When Zr4AgAl3 (Pmmm) is calculated with PBEsol (remark: without LO-TO splitting), the top optical phonon is 306 cm⁻¹. We ran r2SCAN on tetragonal Nb3In (P4/mmm, No. 123) and found that its resistivity at 300 K is 29.4 μΩ cm. We ran vdW-DF on rhombohedral aluminum monoxycarbide (R-3m, No. 166) and found that its mean electron mass is 0.28 electron masses. We ran r2SCAN on hexagonal Mo3Rh2Co (P-6m2, No. 187) and found that its volume is 14.1 Å³ per atom. When tetragonal MgCdSi2P4 (I-4, No. 82) (+2.4% biaxial strain in the (001) plane) is calculated with r2SCAN, the lowest optical phonon at the zone centre (negative if imaginary) is 92.96 cm⁻¹. We ran r2SCAN on tetragonal Na2MoF5 (P4/mmm, No. 123) (remark: not the ground state) and found that its energy of formation is -2.58 eV per atom. We ran HSE06 on monoclinic GaAl3As2PSb (Pm, No. 6) (-1% biaxial strain in the (001) plane) and found that its calculated smallest direct gap is 0.926 eV, its energy relative to the unstrained cell is 2.412 meV/atom and its mean in-plane stress, positive in tension is -1.645 GPa. We ran rev-vdW-DF2 on orthorhombic lithium hydrogen selenide (Amm2, No. 38) and found that its volume is 17.9 Å³ per atom. We ran r2SCAN on monoclinic AgCdAlS3 (Cm, No. 8) and found that its volume is 22.6 Å³ per atom. When B2 TiCo (Pm-3m) (+3% biaxial strain in the (110) plane) is calculated with MEAM (force field), the lowest optical phonon at the zone centre (negative if imaginary) is 275.8 cm⁻¹. We ran PBEsol on cubic TiCo4Au (F-43m, No. 216) (remark: doubtful) and found that its bulk modulus is 202 GPa. When rhombohedral LaFClI (R3m, No. 160) (+1.5% biaxial strain in the (0001) plane) is calculated with r2SCAN+D3(BJ) (remark: without LO-TO splitting), the top optical phonon is 280 cm⁻¹. When trigonal V2MoCo9 (P-3m1, No. 164) is calculated with RPA@PBEsol (remark: doubtful: it includes the strain energy of another functional's geometry), the energy of mixing from VCo3 and MoCo3 in the Pm-3m structure is -11.38 meV/atom. We ran PET-OMat-S (machine-learned potential) on cubic barium disilicide (+1.2% biaxial strain in the (001) plane) (remark: without LO-TO splitting) and found that its top optical phonon is 324 cm⁻¹. Experiment gives BaSi2 (orthorhombic, Pnma) a highest zone-centre phonon of 486 cm⁻¹ (film, Raman microscopy). When Zr2CoNi (P21/m) (at 4 GPa) is calculated with EAM (force field) (remark: doubtful: it relaxed to a cell whose proportions differ from the given one's by over 8%), the lowest optical phonon at the zone centre (negative if imaginary) is 47.08 cm⁻¹. When hexagonal Ti2CdC (P6_3/mmc, No. 194) is calculated with PBEsol, the density of states within about 0.2 eV of the Fermi level is 0.635 states/eV per atom. When CdSnS2 (P4/mmm) is calculated with LDA, the density of states within about 0.4 eV of the Fermi level is 0.182 states/eV per atom. When Hg2MoWO8 (C2) is calculated with r2SCAN+D3(BJ), the mean electronic relative permittivity is 4.912 and the long-wavelength refractive index (mean over directions) is 2.216. When FeSi-type PdAl (+0.75% shear strain between [110] and [001]) is calculated with MEAM (force field), the energy relative to the unstrained cell is 0.093 meV/atom and the shear stress is 0.293 GPa. We ran PET-MAD-S 1.6 (machine-learned potential) on orthorhombic MgLuAlO4 (Imma, No. 74) (+2% uniaxial strain along [010]) and found that its volume is 11.5 Å³ per atom. We ran r2SCAN on tetragonal AlGaSe5 (I-4, No. 82) (remark: doubtful) and found that its mean electron mass is 0.64 electron masses. We ran PBEsol on orthorhombic KHg2AlS4 (I222, No. 23) and found that its energy of formation is -0.74 eV per atom. When Mg2PbS3 (P-3m1) is calculated with r2SCAN (remark: without LO-TO splitting), the top optical phonon is 350 cm⁻¹. We ran r2SCAN on cubic MgHf3C (Pm-3m, No. 221) and found that its energy of formation is -0.39 eV per atom.